crystal & symmetry & system & theory & remark & calculated band gap [eV] & experiment \\
\hline
SnHfSr$_2$O$_6$ & P4/mmm & - & HSE06@PBE & - & 4.47 & - \\
PtZrSe$_2$Te$_2$ & - & two-dimensional crystal, +3% biaxial strain in its plane & WC & - & 0.46 & - \\
Ni$_6$ZrHf & P$\bar{6}$m2 & +3% uniaxial strain along [11-20] & PBE & - & 0.00 & - \\
ReMoSe$_4$ & Cm & -3.6% uniaxial strain along [100], other dimensions held & SCAN & - & 0.00 & - \\
MgPb$_2$S$_2$Se & P$\bar{3}$m1 & +3% biaxial strain in the (0001) plane, other dimensions held & GW (G₀W₀@LDA) & - & 1.25 & - \\
TaNb3P4 & C2/m & - & LAK & - & 0.00 & - \\
SnPbTe$_2$ & P4/mmm & +1.5% uniaxial strain along [100] & LDA & - & 0.00 & - \\
AlLuSc$_2$O$_6$ & P$\bar{6}$m2 & - & LAK & - & 4.22 & - \\
Al$_2$Nb$_3$ZrC$_2$ & P3m1 & at 1.5 GPa & SCAN & - & 0.00 & - \\
Ga$_2$B$_3$N$_3$P$_2$ & Cm & at 5 GPa & r2SCAN & - & 1.34 & - \\
ZnCd$_3$Te$_2$Se$_2$ & Cmm2 & +1% biaxial strain in the (010) plane & PBE0@PBE & - & 1.90 & - \\
SiO2 & Ama2 & +2% biaxial strain in the (100) plane & HSE06@PBE & - & 7.38 & unstrained SiO2 (quartz, P3121): band gap = 9.0 eV (approximate) \\
ScLaO$_3$ & P3m1 & - & WC & - & 3.53 & ScLaO3 (Pnma): band gap = 6.0 eV (onset of optical conductivity) \\
YScAl2O6 & P-3m1 & - & r2SCAN & - & 4.66 & - \\
TiSrO$_3$ & P4mm & - & HSE06 & - & 3.36 & TiSrO3 (Pm-3m): band gap = 3.2 eV (bulk) \\
SnHfO$_4$ & P2$_1$/m & - & vdW-DF-cx & - & 2.68 & - \\
PdS$_2$ & Pbca & +1.6% biaxial strain in the (010) plane & PBE+D3(BJ) & - & 0.00 & unstrained PdS2 (Pbca): band gap = 0.7 eV \\
HfS$_3$ & P2$_1$/m & - & LDA & - & 0.78 & band gap = 1.95 eV \\
Zr$_2$PbSrO$_6$ & Pmm2 & +1.6% biaxial strain in the (010) plane, other dimensions held & PBE & - & 3.35 & - \\
HfCoNiSi2 & I-4m2 & -0.75% biaxial strain in the (100) plane & LDA & - & 0.00 & - \\
ZrHfO$_4$ & Cmmm & - & HSE06@PBE & - & 5.71 & - \\
In3Ag5O4 & Cm & at 10 GPa & PBE & - & 0.00 & - \\
SnSi5 & Imm2 & - & HSE06@PBE & - & 0.87 & - \\
GeSi$_2$O$_6$ & C2 & -0.5% biaxial strain in the (001) plane & PBEsol & - & 4.69 & - \\
Ga$_2$ScLaO$_6$ & I$\bar{4}$2m & - & HSE06 & - & 4.75 & - \\
C$_5$SnN$_8$ & I$\bar{4}$ & at 3 GPa & PBEsol & - & 1.08 & - \\
Ge$_2$Sb$_2$Se$_5$ & Cm & - & PBE & doubtful: the gap is so narrow that the bands may be crossed or inverted & 0.10 & - \\
Ta$_2$ScLaO$_8$ & P2 & on the lattice of LaYTa2O8 & PBE0 & - & 6.10 & - \\
W$_4$SSe$_7$ & P3m1 & +2% biaxial strain in the (0001) plane, other dimensions held & HSE06@PBE & - & 1.08 & - \\
TaBi2SbO10 & P4mm & on the lattice of TaNb2SbO10 & PBE & - & 0.00 & - \\
layered perovskite VSr$_2$O$_4$ & - & - & HSE06 & - & 0.00 & VSr2O4 (I4/mmm): band gap = 0.2 eV (film, optical conductivity) \\
orthorhombic MgGeN$_2$ & - & -2.25% biaxial strain in the (001) plane & HSE06@PBE & - & 4.10 & MgGeN2 (Pna21): band gap = 4.28 eV (film, optical transmittance) \\